Simulation summary

| compound | symmetry | case | measured | functional | remark | result |
|---|---|---|---|---|---|---|
| ZrHfN2 | Pmmn, #59 | - | - | DFT-PBEsol | without LO-TO splitting | highest zone-center phonon 537 cm-1 |
| Rb2ZnH4 | I4/mmm, #139 | - | - | DFT-PBEsol | - | elastic constant C33 28.20 GPa; elastic constant C44 8.83 GPa; Poisson's ratio (Hill average) 0.218; longitudinal speed of sound in a polycrystal 3.248 km/s; transverse speed of sound in a polycrystal 1.950 km/s; elastic Debye temperature 256.9 K |
| K3VO8 | I-42m, #121 | - | a = 6.694 Å (powder X-ray diffraction) | DFT-r2SCAN | - | lattice constant a 6.703 Å; lattice constant c 7.592 Å; density 2.884 g/cm³; mean distance to the nearest neighbour 1.795 Å; mean distance from K to its 4 nearest neighbours 2.678 Å |
| BaSrMgB2S6 | Cm, #8 | +2% biaxial (100) strain at constant perpendicular cell length | - | DFT-HSE06 | - | calculated smallest direct gap 2.740 eV |
| Sc3AlN4 | Pm-3m, #221 | biaxially strained by +3% in the (001) plane | - | rSCAN | - | energy relative to the unstrained cell 24.02 meV/atom; mean in-plane stress, positive in tension 11.52 GPa |
| RbBr2 | C2/m, #12 | - | - | SG4 | - | volume 41 Å³/atom |
| CrHfAs2 | P-3m1, #164 | biaxially strained by +1% in the (0001) plane | - | DFT (LDA) | - | magnetic moment 0.0 μB/atom |
| Cu2AuZn3 | P4/mmm, #123 | lattice parameters set to Pt2AuZn3 values | - | optB88-vdW | - | density of states within about 0.2 eV of the Fermi level 0.264 states/eV per atom |
| TiPd2 | I4/mmm | -1% uniaxial strain along [001] | - | DFT-PBEsol | without LO-TO splitting | highest zone-center phonon 217 cm-1 |
| zinc-blende CdSe | F-43m | - | band gap = 1.7 eV (zincblende, 300 K) | DFT-HSE06 | - | calculated smallest direct gap 1.508 eV |
| Mg3Au4Sn | Im-3m | - | - | DFT-r2SCAN | - | lattice constant a 6.651 Å; density 11.06 g/cm³; mean distance to the nearest neighbour 2.880 Å |
| lithium indium ditelluride | P-3m1, #164 | +0.75% uniaxial deformation along [11-20] | unstrained LiInTe2 (tetragonal, I-42d): band gap = 1.5 eV (direct) | DFT-HSE06 | - | calculated band gap 0.7 eV |